Task: estimate the r2SCAN+rVV10 result for AgCuHgGeSe4 (space group I-4, No. 82).
Answer: width of the spectral range with hyperbolic behavior 0.00 eV, C* 5, color coordinate L* 59, a* 4, CIE b* -1 and solar absorptance of a flat surface 69 %

Q: What does r²SCAN give for CuAlTe2(113) (space group P-4m2, No. 115)?
A: The specific surface energy is 0.44 J/m^2.

Q: What does r2SCAN+rVV10 give for Tl2SnTeS2 (space group Cmcm, No. 63)?
A: The formation energy per atom is -0.43 eV atom⁻¹.

Q: What does r²SCAN give for Sc3Ru4In (space group Im-3m, No. 229)?
A: The incompressibility is 159 GPa.

Task: estimate the PBEsol, Reuss's bound at 300 K result for orthorhombic CaMnO3.
Answer: B_R (300 K, PBEsol) 186.7 GPa
In experiments on it, the bulk modulus is 195 GPa (orthorhombic perovskite, 300 K, synchrotron powder XRD in diamond anvil cell).

Task: estimate the r²SCAN result for BaPbHf2Ge3O12 (space group P212121).
Answer: volume per atom 15.0 Å^3/atom

Q: What does r²SCAN give for Ni3Ge2 (space group P-6m2)?
A: The hardening of the highest Raman-active phonon for 1% linear compression is 18.3 cm^-1.

Q: What does r2SCAN+rVV10 give for LaYZnGaGeAsO2 (space group R3m, No. 160)?
A: The formation energy per atom is -1.92 eV atom⁻¹.

Q: What does HSE06 give for GaSnNbO6 (space group Pna21, No. 33)?
A: The theoretical bandgap is 4.72 eV.

Q: What does r²SCAN give for α-SnO (space group P4/nmm)?
A: The ρ is 6.25 g cm⁻³, the decomposition energy (negative if stable) is 41 meV atom⁻¹ and the atomisation energy per atom is 4.41 eV atom⁻¹.
Experimentally, SnO (P4/nmm) has a density of 6.45 g/cm³ (tetragonal, 298 K) and a cohesive energy of 837.1 kJ/mol (enthalpy of atomisation at 298.15 K).

Task: estimate the r²SCAN result for GdCmCd4 (space group P6/mmm, No. 191).
Answer: incompressibility 56 GPa

Q: What does r²SCAN give for D019 Ti3Ga?
A: The incompressibility is 125 GPa.

Q: What does HSE06 give for PbMgSc4S8 (space group F-43m, No. 216)?
A: The theoretical min. direct gap is 1.92 eV, the ρ is 3.41 g cm⁻³ and the decomposition energy (negative if stable) is 48 meV atom⁻¹.

Q: What does r²SCAN give for Ta5Nb4Ni28 (space group C2/m, No. 12)?
A: The net magnetic moment μ is 0.00 μB/atom.

Task: estimate the r²SCAN result for the (100) surface of Y8CP6 (space group Fm-3m).
Answer: specific surface energy 0.82 J/m^2

Q: What does r2SCAN+rVV10 give for In2Te3S2 (space group C2/m, No. 12)?
A: The shear elastic modulus is 10 GPa and the tensile modulus is 26 GPa.

Q: What does PBEsol give for BaPdS (space group P213, No. 198)?
A: The ρ is 6.55 g cm⁻³ and the decomposition energy (negative if stable) is 181 meV atom⁻¹.

Task: estimate the r2SCAN+rVV10 result for Ca2(O2)Cl2 (space group C2/m, No. 12).
Answer: formation energy per atom -2.47 eV atom⁻¹

Task: estimate the r²SCAN result for ZrTaMn2Ni4Sb4 (space group I-4, No. 82).
Answer: incompressibility 126 GPa

Q: What does r2SCAN+rVV10 give for TlGa13Te20 (space group R3)?
A: The volume per atom is 31.6 Å^3/atom.

Task: estimate the HSE06 result for KTP-type TlTiO(AsO4).
Answer: theoretical bandgap 4.15 eV

Q: What does r2SCAN+rVV10 give for SiClF3(01-12) (space group R3m, No. 160)?
A: The specific surface energy is 0.10 J/m^2.

Task: estimate the r²SCAN result for AgGaSi2P4 (space group I-4, No. 82) (carriers: holes, per-atom: 0.1).
Answer: r2SCAN superconducting transition temperature at a doping of 0.1 holes per atom 8.1 K, superconducting T_c from an anisotropic r2SCAN calculation at a hole concentration of 0.1 per atom 8.3 K, electron-phonon coupling strength calculated with r2SCAN at a hole concentration of 0.1 per atom 0.85 and r2SCAN ω_ln for hole doping of 0.1 per atom 14.5 meV

Task: estimate the r2SCAN+U result for Mg9Ni16O32 (space group R3, No. 146).
Answer: largest local moment 1.65 μB, J_s 0.13 T and lowest energy among non-FM spin configurations, referenced to FM -41 meV per magnetic atom